First-principles data

We ran GGA-PBEsol on TiAl2GaO6 (R3) and found that its crystal density is 4.733 g/cm3, its mean nearest-neighbour distance is 1.903 Å, its unit-cell parameter a is 4.937 Å, its cell length c is 13.34 Å, its average nearest-neighbor distance around Al (CN = 6) is 1.934 Å and its average nearest-neighbor distance around Ga (CN = 6) is 2.015 Å.

We ran GGA-PBEsol on HfZr2N3 (Immm) and found that its crystal density is 9.575 g/cm3, its mean nearest-neighbour distance is 2.248 Å, its unit-cell parameter a is 3.205 Å, its cell length b is 4.530 Å, its cell length c is 9.627 Å and its average nearest-neighbor distance around Hf (CN = 6) is 2.242 Å.

When Zn4Hg5S3Te6 (P1) is calculated with r²SCAN, the crystal density is 6.744 g/cm3, the mean nearest-neighbour distance is 2.561 Å, the unit-cell parameter a is 7.526 Å, the cell length b is 7.528 Å, the cell length c is 10.64 Å and the average nearest-neighbor distance around Hg (CN = 4) is 2.746 Å.

When TiNbO4 (Pc) is calculated with GGA-PBEsol, the crystal density is 5.125 g/cm3, the mean nearest-neighbour distance is 1.983 Å, the unit-cell parameter a is 5.571 Å, the cell length b is 4.723 Å, the cell length c is 5.589 Å and the β angle of the conventional unit cell is 115.6 deg.

When ordered Zn0.2Cd0.8S0.2Se0.4Te0.4 (Cm) is calculated with GGA-PBE, the crystal density is 5.324 g/cm3, the mean nearest-neighbour distance is 2.606 Å, the unit-cell parameter a is 14.51 Å, the cell length b is 4.393 Å, the cell length c is 10.78 Å and the β angle of the conventional unit cell is 119.3 deg.

When luzonite-type InGa3P4 (P-43m) is calculated with GGA-PBE, the crystal density is 4.189 g/cm3, the mean nearest-neighbour distance is 2.419 Å, the unit-cell parameter a is 5.620 Å, the average nearest-neighbor distance around In (CN = 4) is 2.531 Å and the average nearest-neighbor distance around Ga (CN = 4) is 2.403 Å.

We ran r²SCAN on YSc2GaN4 (P1) and found that its crystal density is 5.297 g/cm3, its mean nearest-neighbour distance is 2.164 Å and its average nearest-neighbor distance around Ga (CN = 5) is 2.161 Å.

When Al7GaTe4Se4 (R3m) is calculated with PBE+D3(BJ), the crystal density is 4.123 g/cm3, the mean nearest-neighbour distance is 2.537 Å, the unit-cell parameter a is 7.813 Å, the cell length c is 24.80 Å, the average nearest-neighbor distance around Al (CN = 4) is 2.567 Å and the average nearest-neighbor distance around Ga (CN = 4) is 2.543 Å.

When LuYIr6C4 (P6/mmm) is calculated with GGA-PBE, the crystal density is 15.51 g/cm3, the mean nearest-neighbour distance is 2.351 Å, the unit-cell parameter a is 5.382 Å, the cell length c is 6.254 Å and the average nearest-neighbor distance around C (CN = 6) is 2.204 Å.

We ran GGA-PBEsol on TiV3Pd4Si4 (Pm) and found that its crystal density is 7.384 g/cm3, its mean nearest-neighbour distance is 2.424 Å, its unit-cell parameter a is 6.120 Å, its cell length b is 3.735 Å, its cell length c is 7.267 Å and its β angle of the conventional unit cell is 90.27 deg.

We ran GGA-PBE on Ta5NbW6 (Cm) and found that its crystal density is 17.09 g/cm3, its mean nearest-neighbour distance is 2.756 Å, its unit-cell parameter a is 6.455 Å, its cell length b is 9.226 Å, its cell length c is 7.042 Å and its β angle of the conventional unit cell is 103.1 deg.

We ran r²SCAN on Hf2GeN4 (Imma) and found that its crystal density is 9.453 g/cm3, its mean nearest-neighbour distance is 2.037 Å, its unit-cell parameter a is 6.051 Å, its cell length b is 6.326 Å, its cell length c is 8.914 Å and its average nearest-neighbor distance around Ge (CN = 4) is 2.041 Å.

Experimentally, SiO2 (P3221) has a density of 2.65 g/cm³ (β-quartz (low-temperature form, trigonal), 293 K) and a = 4.913, c = 5.405 Å (low quartz (α quartz)). When alpha-quartz SiO2 (P3221) is calculated with GGA-PBEsol, the crystal density is 2.578 g/cm3, the mean nearest-neighbour distance is 1.621 Å, the unit-cell parameter a is 4.958 Å, the cell length c is 5.452 Å and the average nearest-neighbor distance around Si (CN = 4) is 1.623 Å.

We ran GGA-PBEsol on Ir2PdNiSiGe3 (Pm) and found that its crystal density is 11.24 g/cm3, its mean nearest-neighbour distance is 2.411 Å, its unit-cell parameter a is 5.454 Å, its cell length b is 3.537 Å, its cell length c is 6.092 Å and its β angle of the conventional unit cell is 90.36 deg.

When Rb2LiAu3 (P-3m1) is calculated with GGA-PBE, the crystal density is 6.310 g/cm3, the mean nearest-neighbour distance is 3.122 Å, the unit-cell parameter a is 4.703 Å, the cell length c is 10.56 Å, the average nearest-neighbor distance around Rb (CN = 8) is 3.686 Å and the average nearest-neighbor distance around Li (CN = 8) is 3.089 Å.

Measurements on BiAlO3 (R3c) find a density of 8.201 g/cm³ (perovskite, from unit-cell volume) and a = 5.375, c = 13.391 Å (powder). When rhombohedral perovskite BiAlO3 is calculated with GGA-PBEsol, the crystal density is 8.573 g/cm3, the mean nearest-neighbour distance is 1.974 Å, the unit-cell parameter a is 5.363 Å, the cell length c is 13.25 Å and the average nearest-neighbor distance around Al (CN = 6) is 1.923 Å.